Simulation summary

Task: estimate the PBE result for Ga2InB3N6 [P3m1, No. 156].
Answer: formation energy -0.17 eV per atom

Q: What does PBEsol give for ordered Li6W0.5Mo0.5N4 [P-4m2, No. 115]?
A: The atomic volume is 9.7 A^3/atom.

Q: What does PBEsol give for a nanosheet of TiSn2S6 (strained -1.5% along both in-plane axes)?
A: The electron affinity χ is 5.75 eV.

Task: estimate the PBEsol result for Fe3PdPtNi [P4mm, No. 99] (remark: not the ground state).
Answer: near-Fermi-level density of states (DOS, window half-width ≈ 0.2 eV) 1.035 states/eV per atom, DOS spin polarization near EF -70.52 % and maximum local spin moment 2.985 μ_B

Q: What does SevenNet-l3i5 (machine-learned potential) give for CuSbOSe [R3m, No. 160] (at 2 gigapascals)?
A: The atomic volume is 18.3 A^3/atom.

Task: estimate the r2SCAN+rVV10 result for YAH (YAlO3).
Answer: CBM effective mass 0.41 mₑ

Q: What does r2SCAN give for CuPt-type In0.5Al0.5P?
A: The CBM effective mass is 0.33 mₑ.

Q: What does TPSS give for L12 Fe3Pt (uniaxial [001] strain of +2%, laterally clamped)?
A: The near-Fermi-level density of states (DOS, window half-width ≈ 0.2 eV) is 1.050 states/eV per atom, the DOS spin polarization near EF is -58.54 % and the maximum local spin moment is 2.695 μ_B.
In the lab, unstrained Fe3Pt (Pm-3m) shows an ordered moment of 2.7 μB (for Fe).

Task: estimate the MEAM (force field) result for Fe7Ni [P-6m2, No. 187].
Answer: elastic constant C44 45.36 GPa, Poisson's ratio (Voigt–Reuss–Hill average) 0.366, polycrystalline longitudinal sound velocity 5.525 km s⁻¹, transverse elastic wave velocity in the polycrystal 2.537 km s⁻¹ and Debye temperature from elastic constants 375.0 K

Q: What does PBE give for ordered BaZr0.5Ti0.5O3 [P4mm, No. 99]?
A: The static dielectric constant κ is 70.8.

Q: What does LAK give for cubic PbHfO3 [Pm-3m]?
A: The computed Eg (direct) is 3.145 eV.
As measured, PbHfO3 (perovskite, Pbam) has a band gap of 3.4 eV (optical measurement).

Task: estimate the PBEsol result for TiV2NbSe8 [Cmm2, No. 35].
Answer: near-Fermi-level density of states (DOS, window half-width ≈ 0.4 eV) 0.648 states/eV per atom and DOS spin polarization near EF 25.89 %

Task: estimate the SevenNet-l3i5 (machine-learned potential) result for Ge3Si3N8 [C2] (+1% biaxial strain in the (010) plane).
Answer: atomic volume 10.7 A^3/atom

Q: What does PBE give for L10 NiFe [P4/mmm] (-0.5% biaxial strain in the (001) plane)?
A: The unit cell dimension a is 2.502 Å, the c lattice constant is 3.593 Å, the density is 8.456 g/cm³, the mean distance to the closest neighbouring atom is 2.502 Å, the smallest first-neighbour distance of nickel is 2.502 Å and the maximum first-shell bond length around nickel is 2.521 Å.
When unstrained NiFe (tetrataenite, P4/mmm) is measured, a = 2.533, c = 3.582 Å (X-ray diffraction) and the density is 8.28 g/cm³.

Q: What does PBE give for antiperovskite Sc3InN [Pm-3m, No. 221] (-3% (001) biaxial strain)?
A: The atomic volume is 17.1 A^3/atom.
Experimentally, unstrained Sc3InN (Pm-3m) has a volume of 17.60 Å³/atom (diffraction).

Task: estimate the LDA result for Sn2Si3C4Ge [P3m1] (-2.25% biaxial strain in the (0001) plane, other dimensions held).
Answer: near-Fermi-level density of states (DOS, window half-width ≈ 0.2 eV) 0.143 states/eV per atom

Q: What does PBE+D3(BJ) give for ordered W0.25Mo0.75Se2 [P-6m2, No. 187] (uniaxial strain ∥ [1-100]: -1%) (remark: without LO-TO splitting)?
A: The maximum zone-center phonon frequency (no LO-TO splitting) is 351 cm-1.

Q: What does PET-OMAD-S (machine-learned potential) give for Zr5C2N3 [R-3m]?
A: The atomic volume is 12.2 A^3/atom.

Task: estimate the PBE+D3(BJ) result for ZrSnS2Se2 [P3m1, No. 156] (uniaxial strain ∥ [1-100]: -1%).
Answer: atomic volume 23.4 A^3/atom

Q: What does SevenNet-0 (machine-learned potential) give for ordered Sn0.25Si1.25Ge0.5C [P3m1, No. 156] (remark: without LO-TO splitting)?
A: The maximum zone-center phonon frequency (no LO-TO splitting) is 845 cm-1.

Task: estimate the PBEsol result for Ti2CuAl [P4/mmm, No. 123] (-1% (001) biaxial strain).
Answer: atomic volume 14.7 A^3/atom

Task: estimate the MACE-MPA-0 (machine-learned potential) result for Pb2SnTiS6 [Amm2, No. 38].
Answer: atomic volume 30.6 A^3/atom

Q: What does LDA give for zinc-blende InP [F-43m] (+2% biaxial strain in the (001) plane, other dimensions held)?
A: The wavenumber of the lowest-lying optical phonon at the Brillouin zone centre (negative if imaginary) is 290.1 cm-1.

Task: estimate the PBE result for ordered In0.5Ga0.5Sb0.25P0.75 [Cmm2, No. 35] (under +1.8% shear between [100] and [010]).
Answer: mean distance to the closest neighbouring atom 2.502 Å, smallest first-neighbour distance of phosphorus 2.437 Å and maximum first-shell bond length around phosphorus 2.608 Å